{"formula": "BaPdZn2", "sg": "No. 166", "case": "(0001) biaxial strain, ε∥ = +3.6%, ε⊥ = 0", "xc": "DFT (PBEsol)", "density of states within about 0.2 eV of the Fermi energy [states/eV per atom]": 0.574, "mean carrier speed at the Fermi energy [10⁵ m/s]": 5.165, "elastic strain energy [meV per atom]": 28.96, "⟨σ∥⟩ (tension positive) [GPa]": 5.136}
{"formula": "TaMnIrAl", "sg": "F-43m", "xc": "DFT (r2SCAN)", "length of lattice vector a [Å]": 6.078, "mass density [g cm⁻³]": 13.46, "mean nearest-neighbour (NN) spacing [Å]": 2.632, "mean Al–neighbor distance (8 nearest neighbors) [Å]": 2.632}
{"formula": "Ti3C", "sg": "No. 63", "xc": "PET-OMat-S (machine-learned potential)", "mean atomic volume [Å³/atom]": 13}
{"formula": "PbSn", "sg": "No. 166", "case": "-2% strain applied along the [1-100] axis", "xc": "SOGGA", "density of states within about 0.2 eV of the Fermi energy [states/eV per atom]": 0.192}
{"formula": "WRh2Al", "sg": "No. 123", "xc": "DFT (r2SCAN)", "lowest optical phonon frequency at Γ (imaginary shown as negative) [cm-1]": 140.1}
{"formula": "ScAgSSe", "sg": "No. 8", "case": "(010) in-plane biaxial strain of -3%", "xc": "optPBE-vdW", "mean atomic volume [Å³/atom]": 21}
{"formula": "Cd3N", "sg": "No. 187", "xc": "DFT (r2SCAN)", "mean atomic volume [Å³/atom]": 18}
{"formula": "Al2STe2", "sg": "No. 44", "case": "lattice parameters set to Ga2STe2 values", "xc": "WC", "calculated direct gap Eg,dir [eV]": 2.438}
{"formula": "TiCu3", "sg": "Fm-3m", "xc": "HSE12s", "C13 [GPa]": 129.9, "C33 [GPa]": 139.7, "C44 [GPa]": 76.76, "Poisson's ratio (Hill)": 0.393}
{"formula": "InAgSSe", "sg": "No. 166", "xc": "hybrid DFT (HSE06)", "enthalpy of formation [eV/atom]": -0.4}
{"formula": "LaYV2O8", "sg": "No. 119", "xc": "HLE17", "remark": "doubtful", "directionally averaged hole effective mass (harmonic mean) [mₑ]": 4.911}
{"formula": "HfZrS4", "sg": "No. 164", "xc": "r²SCAN+D3(BJ)", "mean atomic volume [Å³/atom]": 22}
{"formula": "TmBi2O4Br", "sg": "P4/mmm", "case": "+1.5% biaxial strain in the (001) plane, other dimensions held", "xc": "DFT (r2SCAN)", "magnetic moment [μ_B/atom]": 0.2}
{"formula": "Sr2NI", "sg": "No. 194", "case": "at 0.5 gigapascals", "xc": "DFT (PBEsol)", "mean atomic volume [Å³/atom]": 26, "experimental value": "Sr2NI (R-3m) at ambient pressure: volume 26.69 Å³/atom (150 K, diffraction)"}
{"formula": "Y2AgO2", "sg": "I4/mmm", "xc": "DFT (PBEsol)", "mean atomic volume [Å³/atom]": 18}
{"formula": "WTi3SSe7", "sg": "No. 156", "xc": "rVV10", "mean atomic volume [Å³/atom]": 22}